At the DFT-r2SCAN level, hexagonal NaHg₂ (space group P6/mmm, hexagonal) shows a bulk elastic modulus of 29 GPa. According to DFT-r2SCAN, Na2Ca(O2)2 (space group C2/c) has a bulk elastic modulus of 51 GPa. According to r2SCAN+rVV10, trigonal Zr₅TlB₈Bi (space group P3m1, trigonal) has a bulk elastic modulus of 120 GPa. According to DFT (LDA), Zr7W2Ge2C8 (space group P63/mmc) has a bulk elastic modulus of 235 GPa. According to DFT-r2SCAN, cubic Y₃AsSe₃ (space group I4₁32, cubic) has a bulk elastic modulus of 53 GPa. At the DFT-r2SCAN level, tetragonal ScPt₅Bi₂ (space group I4/mmm, tetragonal) shows a bulk elastic modulus of 51 GPa. At the DFT-r2SCAN level, Pt2CoAl (space group P4/mmm) shows a bulk elastic modulus of 213 GPa. According to r2SCAN+rVV10, monoclinic K₂H₆C₃(HCO₃)₂ (space group C2/c, monoclinic) has a bulk elastic modulus of 30 GPa. According to DFT-r2SCAN, orthorhombic Sc₂HfGe₃ (space group Cmcm, orthorhombic) has a bulk elastic modulus of 109 GPa. At the r2SCAN+rVV10 level, monoclinic Mo₂Te₃Se (space group P2₁/m, monoclinic) shows a bulk elastic modulus of 41 GPa. At the DFT-r2SCAN level, MgGaAlO4 (space group Imma) shows a bulk elastic modulus of 193 GPa. According to DFT-r2SCAN, CuBe2AlS4 (space group I-4) has a bulk elastic modulus of 94 GPa. According to DFT-r2SCAN, monoclinic Zn₂Ga₂S₅ (space group P2₁, monoclinic) has a bulk elastic modulus of 48 GPa. At the DFT-PBEsol level, monoclinic ScHf₂Ti₆N₁₁ (space group C2/m, monoclinic) shows a bulk elastic modulus of 227 GPa. At the DFT-r2SCAN level, tetragonal MgPd₃S₄ (space group I4/mmm, tetragonal) shows a bulk elastic modulus of 116 GPa. According to r2SCAN+rVV10, rhombohedral NaDyS₂ (space group R-3m, rhombohedral) has a bulk elastic modulus of 53 GPa. Experimentally, Fe2As (P4/nmm) has a bulk modulus of 168.6 GPa (high-pressure synchrotron X-ray diffraction). At the DFT-r2SCAN level, rhombohedral diiron arsenide (space group R-3m, rhombohedral) shows a bulk elastic modulus of 115 GPa. At the DFT-r2SCAN level, triclinic Ca₁₆Hf₁₅TeO₄₈ (space group P1, triclinic) shows a bulk elastic modulus of 158 GPa. According to DFT-r2SCAN, NaLuF4 (space group P3) has a bulk elastic modulus of 91 GPa. At the DFT-r2SCAN level, rhombohedral Sc₄WC₄Te (space group R-3m, rhombohedral) shows a bulk elastic modulus of 148 GPa. According to DFT-r2SCAN, Ni4Al3Ge (space group Im-3m) has a bulk elastic modulus of 180 GPa. According to DFT-r2SCAN, monoclinic Zr₃₂N₄₃ (space group C2/m, monoclinic) has a bulk elastic modulus of 198 GPa. At the DFT-r2SCAN level, monoclinic Li₄NiHfO₆ (space group C2, monoclinic) shows a bulk elastic modulus of 123 GPa. At the DFT-r2SCAN level, hexagonal CrRh₂ (space group P6₃/mmc, hexagonal) shows a bulk elastic modulus of 217 GPa. At the DFT-r2SCAN level, KC3ON4H (space group P21/c) shows a bulk elastic modulus of 31 GPa. According to r2SCAN+rVV10, cubic W₄SiTe₈ (space group F-43m, cubic) has a bulk elastic modulus of 78 GPa. At the DFT-r2SCAN level, orthorhombic BiSb₃O₆ (space group Pnma, orthorhombic) shows a bulk elastic modulus of 20 GPa. In experiments on Ni3V2O8 (orthorhombic kagome staircase), the bulk modulus is 139 GPa (298 K, third-order Birch-Murnaghan fit to 23 GPa, synchrotron X-ray diffraction). At the r2SCAN+U level, rhombohedral nickel orthovanadate (space group R-3m, rhombohedral) shows a bulk elastic modulus of 149 GPa. At the r2SCAN+U level, monoclinic AgMo₃O₁₀ (space group P2/c, monoclinic) shows a bulk elastic modulus of 48 GPa. As measured, GeS (alpha-SnS type, Pnma) has a bulk modulus of 40.7 GPa. According to r2SCAN+rVV10, tetragonal germanium(II) sulfide (space group I4/m, tetragonal) has a bulk elastic modulus of 28 GPa. According to DFT-r2SCAN, pyrochlore gadolinium ruthenate has a bulk elastic modulus of 206 GPa. According to DFT-r2SCAN, Sr2RuO5 (space group Pnma) has a bulk elastic modulus of 100 GPa.